Simulation summary

According to HSE06+D4+SOC, Cd₂SeTe (P4̄m2) has a calculated lowest direct bandgap of 1.073 eV. According to DFT-PBEsol, Pb2TiSnO6 (I4mm) (-0.8% biaxial strain in the (001) plane) has an orientationally averaged effective hole mass (harmonic average) of 0.587 m₀, a total energy per atom referenced to zero strain of 1.413 meV per atom and an average in-plane stress (σ_xx + σ_yy)/2 (tensile > 0) of -2.051 GPa. According to DFT-PBE, Fe4O3S3 (R32) (remark: not the ground state; doubtful: the run may have ended in a false, metastable or unconverged electronic or spin state) has a unit cell dimension a of 5.292 Å, a lattice parameter c of 15.22 Å, a volumetric mass density of 4.960 g/cm^3, a ⟨d_NN⟩ of 2.068 Å, a shortest O–X distance (X in the first shell) of 2.007 Å and a maximum first-shell bond length around oxygen of 2.041 Å. As measured, VO2 (P21/c) has a Debye temperature of 700 K (calorimetric, from heat capacity at 50-100 K, vacuum adiabatic calorimetry). According to MACE-MPA-0 (machine-learned potential), rutile VO2 (P42/mnm) has a stiffness matrix element C44 of 84.75 GPa, a Poisson's ratio (Voigt–Reuss–Hill average) of 0.321, a polycrystalline longitudinal elastic wave velocity v_l of 8.539 km s⁻¹, a S-wave velocity of the polycrystalline material of 4.381 km s⁻¹ and a θ_D from the mean sound velocity of 670.5 K. At the MACE-MPA-0 (machine-learned potential) level, NbNiSi (F4̄3m) shows a minimum optical phonon frequency ω_min at the Γ point (imaginary modes negative) of 210.1 cm^-1. According to SevenNet-l3i5 (machine-learned potential), YLaAl₂O₆ (P3̄m1) has a minimum optical phonon frequency ω_min at the Γ point (imaginary modes negative) of 98.78 cm^-1. When MnCo2Ga (Fm-3m) is measured, a = 5.77 Å (L21 full Heusler, 300 K, powder XRD). At the DFT-PBEsol level, Heusler MnCo₂Ga shows a volumetric mass density of 8.904 g/cm^3, a ⟨d_NN⟩ of 2.449 Å, a unit cell dimension a of 5.656 Å and an avg. NN distance at the Ga site (8 neighbors) of 2.449 Å. At the DFT-PBEsol level, CdZn₂Te₃ (P3m1) shows a B_0 of 47 GPa.